Compound, Space group, Case, Method, Remark, Result, experiment
magnesium gallium phosphide (MgGaP), P4/nmm, -, r²SCAN, -, lattice parameter a 3.680 Å; c-axis lattice parameter 8.568 Å; theoretical density 3.578 g/cm3; average nearest-neighbor distance 2.411 Å, -
Gd3AlC, Pm-3m, -2.4% biaxial strain in the (001) plane, GGA-PBEsol, -, volume 22 Å³/atom, -
titanium(IV) carbide, I4/mmm, -, HSEsol, -, volume 10 Å³/atom, TiC (Fm-3m): volume = 10.13 Å³/atom (diffraction)
bismuthyl iodide, C2/m, -, HSE06+D3(BJ), -, theoretical band gap 1.9 eV, BiOI (P4/nmm): band gap = 1.73 eV
lutetium lead oxide (Lu6Pb3O2), I4/mmm, -, MACE-MPA-0 (machine-learned potential), without LO-TO splitting, ω_max(Γ) 281 cm^-1, -
cadmium zinc telluride (Cd7ZnTe8), P3m1, -, r²SCAN, -, reciprocal of the direction-averaged inverse hole effective mass 0.258 m_0, -
potassium lanthanum thallium iodide (K2LaTlI6), R3, -, PET-OMAD-S (machine-learned potential), -, volume 47 Å³/atom, -
Ba2ZrTiN4, P4mm, -, LAK, -, electron band mass 0.38 m_0, -
Al2PAs, Pmc21, +1% [100] uniaxial strain, PET-OMat-S (machine-learned potential), -, average lattice thermal conductivity at 300 K 38.90 W/(m·K); isotropic average of the lattice thermal conductivity tensor at 300 K in the absence of isotopic disorder 38.90 W/(m·K), -
CdHgZn2Se3Te, P1, -, LDA, -, G_Hill 21.69 GPa; E_VRH 58.04 GPa; highest Γ-point phonon frequency of the simulation cell 226.3 cm^-1; isotropic Poisson ratio (VRH) 0.338; isotropic aggregate V_P 3.703 km s⁻¹; polycrystalline transverse sound velocity 1.831 km s⁻¹, -
gallium aluminum arsenide (Ga3Al2As5), Imm2, -, TASK, -, theoretical E_g^dir 2.278 eV, "Al0.40Ga0.60As (alloy, F-43m): band gap = 1.92 eV (film, 296 K, band-edge photoluminescence peak energy, composition by AES)"
Y-Zn-Co compound Y2ZnCo3, R-3m, -, rVV10, -, magnetization M 0.4 Bohr magnetons per atom, -
MnRh2Ga, Fm-3m, "+1.5% uniaxial strain along [001], other dimensions held", r²SCAN, without LO-TO splitting, ω_max(Γ) 238 cm^-1, -
Pb5SnS5Te, P3m1, -, MACE-MPA-0 (machine-learned potential), -, volume 29 Å³/atom, -
magnesium cadmium zinc oxide (MgCd2ZnO4), Amm2, -, GGA-PBEsol, without LO-TO splitting, ω_max(Γ) 514 cm^-1, -
Sc-Ti-Ir compound ScTiIr2, Cmmm, -, mBEEF, -, N(E) within ~0.2 eV of E_F 0.555 states/eV per atom; average electron speed at the Fermi level 4.443 10⁵ m/s, -
Sn4S5Se3, P3m1, -, BEEF-vdW, doubtful: it relaxed to a cell whose proportions differ from the given one's by over 8%, reciprocal of the direction-averaged inverse hole effective mass 0.751 m_0, -
indium gallium aluminum phosphide (In3GaAlP5), Cm, -, r²SCAN, -, theoretical band gap 1.6 eV, -
tungsten titanium nitride (WTiN), C2/m, lattice fixed to that of WMoN, r2SCAN+SOC, -, theoretical band gap 0.0 eV, -
Nb-Au-Al compound NbAuAl2, P4/mmm, -, revTPSS, -, formation energy -0.3 eV atom⁻¹, -
mercury magnesium oxide (HgMg3O4), P-4m2, -, GGA-PBEsol, -, electron band mass 0.27 m_0, -
francium platinum fluoride (FrPtF6), R-3m, +2% equibiaxial strain in (0001), HSE, doubtful: the cell isn't fully relaxed, lowest zone-centre optic mode frequency (negative when imaginary) 34.56 cm^-1, -
V2BC, Amm2, -, GGA-PBEsol, -, lowest zone-centre optic mode frequency (negative when imaginary) 273.4 cm^-1, -
Fe-Pt-Ni compound Fe4PtNi, Cmmm, -, LDA, -, N(E) within ~0.2 eV of E_F 1.112 states/eV per atom; degree of spin polarisation around E_F 17.88 %; largest local spin magnetic moment μ_spin 2.398 Bohr magnetons, -